Calculated properties

| Formula | Space group | Case | lab value | Functional | Remark | Result |
|---|---|---|---|---|---|---|
| tetragonal Cu2MnGeS4 | #121 | - | Cu2MnGeS4 (Pmn21): ordered moment = 4.3 μB (for Mn, neutron diffraction) | SCAN | - | largest local magnetic moment (spin contribution) 4.318 μ_B |
| tetragonal nickel tantalate (NiTa2O6) | #113 | - | NiTa2O6 (P42/mnm): ordered moment = 1.6 μB (for Ni, 1.5 K, neutron powder diffraction) | rMGGAC | - | largest local magnetic moment (spin contribution) 1.734 μ_B |
| tetragonal Cs2FeBrF6 | #139 | +2.4% [110] uniaxial strain | - | GGA-PBEsol | - | largest local magnetic moment (spin contribution) 4.048 μ_B; strain energy E_s 0.999 meV per atom; axial stress under uniaxial loading (tensile positive) 0.895 GPa |
| orthorhombic HfZrMoTiO8 | #16 | +0.8% [010] uniaxial strain | - | vdW-DF-cx | - | largest local magnetic moment (spin contribution) 1.475 μ_B |
| Ag3CrH6 | C2/m | - | - | PBEsol+SOC | - | largest local magnetic moment (spin contribution) 2.764 μ_B; magnitude of the largest atomic orbital magnetic moment 0.032 μ_B |
| tetragonal Na2CoSnSe4 | #82 | - | - | HSE | - | largest local magnetic moment (spin contribution) 2.473 μ_B |
| tetragonal FrMnBi | #129 | - | - | DFT-LDA | - | largest local magnetic moment (spin contribution) 3.807 μ_B |
| monoclinic Hf2TiIrO8 | #12 | -1.5% (001) biaxial strain | - | HSE | - | largest local magnetic moment (spin contribution) 0.724 μ_B |
| tetragonal K2BaIrO4 | #119 | - | - | HSE | - | largest local magnetic moment (spin contribution) 1.733 μ_B |
| hexagonal GdLaO3 | #194 | - | - | GGA-PBEsol | - | largest local magnetic moment (spin contribution) 6.771 μ_B |
| cubic rubidium nickel fluoride (RbNiF3) | #221 | with the lattice vectors of KNiF3 | - | LAK | - | largest local magnetic moment (spin contribution) 1.724 μ_B |
| rhombohedral SrBiFeSnO6 | #146 | - | - | TASK | not the ground state | largest local magnetic moment (spin contribution) 4.251 μ_B |
| LiNbO3-type TiMnO3 | - | -2.4% (0001) biaxial strain | unstrained TiMnO3 (R3c): ordered moment = 3.9 μB (for Mn, at 2 K, by neutron diffraction) | GGA-PBEsol | - | largest local magnetic moment (spin contribution) 3.930 μ_B; strain energy E_s 11.32 meV per atom; ⟨σ_∥⟩ (tension positive) -6.848 GPa |
| trigonal CsRbMgCrH6 | #156 | ferromagnetic (0001) sheets with alternating magnetization | - | TASK | - | largest local magnetic moment (spin contribution) 2.138 μ_B |
| monoclinic Ag2MnF6 | #12 | - | - | HSE | - | largest local magnetic moment (spin contribution) 2.745 μ_B |
| trigonal MnRh3Ga2 | #164 | up-down-up-down spin configuration | - | WC | - | largest local magnetic moment (spin contribution) 3.582 μ_B |
| tetragonal ErTi2Ga4 | #139 | +1% (001) biaxial strain | - | GGA-PBEsol | - | largest local magnetic moment (spin contribution) 2.535 μ_B |
| monoclinic Ti3Se4 | #12 | pressure: 4 GPa | - | GGA-PBEsol | doubtful | largest local magnetic moment (spin contribution) 0.000 μ_B |
| rosiaite-type nickel antimonate | #162 | pressure: 3 GPa | NiSb2O6 (P42/mnm) at ambient pressure: ordered moment = 1.6 μB (for Ni, 1.5 K, neutron powder diffraction) | HSE | - | largest local magnetic moment (spin contribution) 1.775 μ_B |
| plutonium tribromide (PuBr3) | - | 2D form | - | DFT-LDA | - | largest local magnetic moment (spin contribution) 4.844 μ_B |
| tetragonal EuAgTeF | #129 | - | - | GGA-PBEsol | - | largest local magnetic moment (spin contribution) 6.638 μ_B |
| tetragonal CsRb2MnO4 | #121 | - | - | PBEsol+SOC | - | largest local magnetic moment (spin contribution) 1.572 μ_B; magnitude of the largest atomic orbital magnetic moment 0.033 μ_B |
| triclinic ZnCdMnNbO6 | #1 | ferromagnetic (010) sheets with alternating magnetization | - | GGA-PBEsol | - | largest local magnetic moment (spin contribution) 3.203 μ_B; E − E_FM (FM-initialized reference) -10.66 meV per Mn atom |
| tetragonal Na3NiO2 | #136 | ferromagnetic | - | r²SCAN | - | largest local magnetic moment (spin contribution) 0.803 μ_B |
| TbTe | Fm-3m | +2% biaxial strain in the (110) plane | - | HSE | - | largest local magnetic moment (spin contribution) 5.993 μ_B |
| 1:2 ordered perovskite barium nickel niobate | - | -0.75% [11-20] uniaxial strain | unstrained Ba3NiNb2O9 (P-3m1): ordered moment = 1.81 μB (for Ni, 2 K, neutron powder diffraction) | BEEF-vdW | - | largest local magnetic moment (spin contribution) 1.589 μ_B |
| monoclinic Na4Co7O16 | #4 | - | - | HSE | - | largest local magnetic moment (spin contribution) 2.989 μ_B |
| monoclinic manganese carbonate (MnCO3) | #13 | parallel spins | MnCO3 (calcite, R-3c): ordered moment = 5 μB (for Mn) | HSE | - | largest local magnetic moment (spin contribution) 4.612 μ_B |
| TlCrIO6 | C2 | spins up-up-down | - | PBEsol+U | - | largest local magnetic moment (spin contribution) 1.740 μ_B; magnetic energy difference ΔE vs. the FM-start calculation -10.42 meV per Cr atom |
| tetragonal U4Te3O4 | #139 | - | - | PBEsol+U | - | largest local magnetic moment (spin contribution) 2.478 μ_B |
| MnO | Cm | at 4 GPa | MnO (rhombohedrally distorted rocksalt, antiferromagnetic, Fm-3m) at ambient pressure: ordered moment = 4.55 μB (for Mn, 7.7 K, neutron powder diffraction) | r²SCAN | - | largest local magnetic moment (spin contribution) 4.306 μ_B |
| monoclinic MoTlOCl4 | #5 | +2% [001] uniaxial strain | - | TASK | - | largest local magnetic moment (spin contribution) 0.955 μ_B |